Calculated properties

HSE06+D3 predicts that Cs2TlAgBr6 (space group Fm-3m) has a volume per atom of 33.3 Å^3/atom. DFT (r2SCAN) predicts that Fe2As (space group P4/nmm) has a longitudinal acoustic velocity (v_L) of 4.53 km s⁻¹, a transverse elastic wave velocity of 2.13 km s⁻¹ and a θ_D of 294 K. Experiment gives it a Debye temperature of 296 K (polycrystal, calorimetric, low-temperature specific heat). r2SCAN+D3 predicts that vanadyl molybdate (space group #85) (remark: D3 may have made this false; in its own antiferromagnetic order) has a total magnetic moment per atom of 0.00 μ_B/atom. DFT (r2SCAN) gives the Rb-Bi compound RbBi2 (space group #227) an a of 9.603 angstrom. When it is measured, a = 9.601 Å (C15 Cu2Mg type). r2SCAN+D3 gives sodium peroxide (space group #189) an a of 6.112 angstrom and a lattice constant c of 4.402 angstrom. In the lab, it shows a = 6.22, c = 4.47 Å (hexagonal). HSE06+D3 predicts that pyrite FeS2 (space group Pa-3) has an a of 5.349 angstrom. In experiments on it, a = 5.419 Å (pyrite). r2SCAN+D3 predicts that rock-salt tin telluride (space group #225) has a C33 of 136 GPa, a C44 of 18.4 GPa and a C66 of 18.4 GPa. In experiments on it, the C44 is 9.69 GPa (298 K). HSE06+D3 gives Ba2Cu3O4Cl2 (space group #139) a theoretical bandgap energy of 2.16 eV. r2SCAN0 gives monoclinic copper(II) fluoride a spin moment at the Cu site of 0.85 μ_B. Experimentally, CuF2 (P21/c) has an ordered moment of 0.75 μB (monoclinic distorted rutile, for Cu, neutron powder diffraction). hybrid DFT (HSE06) gives wurtzite zinc oxide a volume per atom of 11.9 Å^3/atom. In the lab, it shows a volume of 11.90 Å³/atom (298 K, diffraction). revTPSS predicts that rock-salt cesium hydride has a theoretical bandgap energy of 2.85 eV. In the lab, it shows a band gap of 4.4 eV (at zero pressure). DFT (r2SCAN) gives monoclinic zinc tungstate a crystal cohesive energy of 5.59 eV/atom. MS2 gives β-brass (CuZn) an isotropic shear modulus of 38.7 GPa, an isotropic modulus of elasticity E of 106 GPa, an isotropic Poisson's ratio of 0.374, a C11 of 149 GPa, a C12 of 136 GPa and a C13 of 136 GPa. Experiment gives it a shear modulus of 36.9 GPa (298 K, Hill average of single-crystal elastic constants, ultrasonic), a Poisson's ratio of 0.356 (298 K, adiabatic, Hill average of single-crystal elastic constants, ultrasonic), a C11 of 129 GPa and a C12 of 109.7 GPa (bcc, single crystal, ordered). Experiment gives CuZn (bcc) a Young's modulus of 98.067 GPa (polycrystal). B3LYP predicts that olivine-type Mg2GeSe4 (at the r²SCAN equilibrium geometry) has a theoretical minimum direct band gap of 2.93 eV. Measurements on it find a band gap of 2.02 eV (orthorhombic, single crystal). hybrid DFT (HSE06) predicts that rock-salt lead telluride (at the r2SCAN+rVV10 geometry) (remark: on the structure from r²SCAN+rVV10, of the electrons alone, at long wavelengths) has a RI of 4.70 and a birefringence magnitude of 0.000. In the lab, PbTe (Fm-3m) shows a refractive index of 5.73 (extrapolated to infinite wavelength). DFT (PBE) predicts that LiSn2As2 (space group R-3m) has an a of 4.044 angstrom and a lattice constant c of 25.561 angstrom. HSE06+D3 predicts that Eu3In2P4 (space group Pnnm) has a theoretical minimum direct band gap of 0.23 eV. Experiment gives it a band gap of 0.5 eV (approximate, from Eg/2kT fit over 130-300 K, resistivity vs temperature). optB88-vdW gives Pb4(BO3)2(SO4) (space group P21/c) an a of 6.946 angstrom, a b-axis lattice constant of 16.024 angstrom, a lattice constant c of 9.661 angstrom and a β angle of 110.36 °. DFT (PBE) predicts that spinel cadmium chromium sulfide has a formation energy of -0.71 eV/atom. vdW-DF3-opt2 gives MnSiO3 (space group P21/c) a theoretical bandgap energy of 1.83 eV. DFT (r2SCAN) predicts that 1T-zirconium disulfide (r2SCAN-D4 optimized structure) (remark: of the electrons alone, at long wavelengths) has a RI of 2.81 and a birefringence magnitude of 0.871. Measurements on ZrS2 (P-3m1) find a refractive index of 1.74 (along c). vdW-DF2 gives Sb5O7I (space group P21/c) a theoretical minimum direct band gap of 2.37 eV. Experimentally, Sb5O7I (P21/c) has an optical gap of 3.3 eV (2MC, single crystal, 298 K, optical absorption edge). optB88-vdW gives L10 PtHg a longitudinal acoustic velocity (v_L) of 3.22 km s⁻¹, a transverse elastic wave velocity of 1.31 km s⁻¹ and a θ_D of 167 K. As measured, PtHg (tetragonal, P4/mmm) has a Debye temperature of 206 K (199Hg Mössbauer recoil-free fraction). hybrid DFT (HSE06) gives Ba3InS4Cl (space group #140) a formation energy of -1.97 eV/atom. revTPSS gives Cu3Au-type PdCu3 an a of 3.650 angstrom. In experiments on it, a = 3.65 Å (L1_2). DFT (PBE) gives kagome CsTi3Bi5 a formation energy of -0.32 eV/atom. revTPSS predicts that B3 magnesium sulfide has a formation energy of -1.48 eV/atom. When MgS (niningerite, Fm-3m) is measured, the formation enthalpy is -348 kJ/mol (298.15 K). TASK gives cesium metavanadate (space group #57) (at the r²SCAN equilibrium geometry) a theoretical bandgap energy of 3.88 eV. Measurements on it find an optical gap of 3.4 eV (approximate absorption edge). PBE0 predicts that L12 LaPd3 (space group Pm-3m) has an a of 4.203 angstrom. When LaPd3 (Pm-3m) is measured, a = 4.225 Å (diffraction). r2SCAN0 predicts that Pb3Bi(PO4)3 (space group #9) has a volume per atom of 14.7 Å^3/atom. optB86b-vdW predicts that L12 CrPt3 (space group Pm-3m) has a volume per atom of 14.7 Å^3/atom. Experiment gives CrPt3 (Pm-3m) a volume of 14.52 Å³/atom (diffraction). revPBE+D3 predicts that praseodymium hexaboride (space group #221) has a volume per atom of 9.9 Å^3/atom. Experimentally, PrB6 (Pm-3m) has a volume of 10.00 Å³/atom (diffraction).